DFT results

Within DFT-r2SCAN, Li3Pt2 (R-3m) is found to have a ΔH$_{f}$ of -0.50 eV per atom.
CaCd2N (P4/nmm) was studied in DFT-PBE, where its ΔH$_{f}$ equals -0.30 eV per atom.
NaAg(IO$_{3}$)$_{2}$ (P2$_{1}$/c) was studied in DFT-r2SCAN, where its ΔH$_{f}$ equals -0.63 eV per atom.
Within DFT-r2SCAN, Y$_{2}$Pd$_{2}$In (Cmmm) is found to have a ΔH$_{f}$ of -0.90 eV per atom.
CdSb$_{7}$As (Cm) (NSP calculation) was studied in r2SCAN+rVV10, where its ΔH$_{f}$ equals 0.05 eV per atom.
EuAgCl$_{4}$ (I4$_{1}$/a) was studied in r2SCAN+rVV10, where its ΔH$_{f}$ equals -1.82 eV per atom.
Within r2SCAN+rVV10, CaSnAsBr$_{3}$ (R3m) is found to have a ΔH$_{f}$ of -1.31 eV per atom.
Within DFT-r2SCAN, Th2RhSi3 (Imm2) is found to have a ΔH$_{f}$ of -0.96 eV per atom.
Within r2SCAN+rVV10, La$_{2}$NiZnI (P$\bar{6}$m2) is found to have a ΔH$_{f}$ of -0.79 eV per atom.
pyrite-type PdS$_{2}$ (Pa$\bar{3}$) was studied in DFT-r2SCAN, where its ΔH$_{f}$ equals -0.27 eV per atom. Experimentally, PdS2 (Pbca) has a formation enthalpy of -81 kJ/mol (298 K, thermochemical tables).
LaZnSi (P$\bar{6}$m2) was studied in DFT-r2SCAN, where its ΔH$_{f}$ equals -0.71 eV per atom.
K2Cu2HfTe4 (C222) was studied in r2SCAN+rVV10, where its ΔH$_{f}$ equals -0.83 eV per atom.
Within r2SCAN+rVV10, NaSn$_{2}$S (R$\bar{3}$m) is found to have a ΔH$_{f}$ of -0.59 eV per atom.
Within r2SCAN+D4, SbI$_{3}$Cl$_{8}$ (P$\bar{1}$) is found to have a ΔH$_{f}$ of -0.58 eV per atom.
Within rev-vdW-DF2, PbI$_{2}$ (P4$_{2}$/nmc) is found to have a ΔH$_{f}$ of -0.53 eV per atom. In experiments on PbI2 (P-3m1), the formation enthalpy is -175.5 kJ/mol (standard enthalpy quoted from a thermochemical table).
Within DFT-r2SCAN, Sc$_{2}$Cu (I4/mcm) is found to have a ΔH$_{f}$ of -0.12 eV per atom.
Within r2SCAN+rVV10, TiO$_{2}$-II (Pbcn) is found to have a ΔH$_{f}$ of -3.38 eV per atom. In the lab, TiO2 (phase not stated) shows a formation enthalpy of -944.7 kJ/mol (298 K).
ZnCl$_{2}$ (R3) was studied in r2SCAN+rVV10, where its ΔH$_{f}$ equals -1.40 eV per atom. In the lab, ZnCl2 (tetragonal) shows a formation enthalpy of -415.1 kJ/mol (298 K).
Within DFT-r2SCAN, LiIO$_{4}$ (I$\bar{4}$) (NSP calculation) is found to have a ΔH$_{f}$ of -0.66 eV per atom.
AlTaO$_{4}$ (P2$_{1}$/c) was studied in DFT-r2SCAN, where its ΔH$_{f}$ equals -3.14 eV per atom.
Cs$_{3}$InGa$_{2}$S$_{6}$ (C2/c) was studied in r2SCAN+rVV10, where its ΔH$_{f}$ equals -1.21 eV per atom.
Ti$_{2}$BeGe$_{2}$ (P4/mbm) was studied in DFT-r2SCAN, where its ΔH$_{f}$ equals -0.35 eV per atom.
Within DFT-r2SCAN, CrP$_{3}$ (Pnma) (NSP calculation) is found to have a ΔH$_{f}$ of -0.25 eV per atom.
Pd$_{2}$CdIn (Fm$\bar{3}$m) was studied in DFT-r2SCAN, where its ΔH$_{f}$ equals -0.54 eV per atom.
PbBrCl$_{3}$ (P2$_{1}$/c) was studied in r2SCAN+rVV10, where its ΔH$_{f}$ equals -0.90 eV per atom.
Within r2SCAN+rVV10, Heusler LuNi$_{2}$Sn (Fm$\bar{3}$m) is found to have a ΔH$_{f}$ of -0.51 eV per atom.
YbRh$_{6}$Si$_{4}$ (P$\bar{6}$m2) was studied in DFT-r2SCAN, where its ΔH$_{f}$ equals -1.00 eV per atom.
HgPt$_{3}$Te$_{2}$ (R$\bar{3}$m) was studied in r2SCAN+rVV10, where its ΔH$_{f}$ equals -0.04 eV per atom.
Ag$_{2}$GeO$_{3}$ (P2$_{1}$2$_{1}$2$_{1}$) was studied in DFT-r2SCAN, where its ΔH$_{f}$ equals -0.98 eV per atom.
Within r2SCAN+rVV10, YAl$_{2}$SbS$_{6}$ (Pm) is found to have a ΔH$_{f}$ of -1.25 eV per atom.
Zr5Te4 (I4/m) was studied in DFT-r2SCAN, where its ΔH$_{f}$ equals -0.96 eV per atom.
MgFe2B2 (I4/mmm) was studied in DFT-PBEsol, where its ΔH$_{f}$ equals -0.21 eV per atom.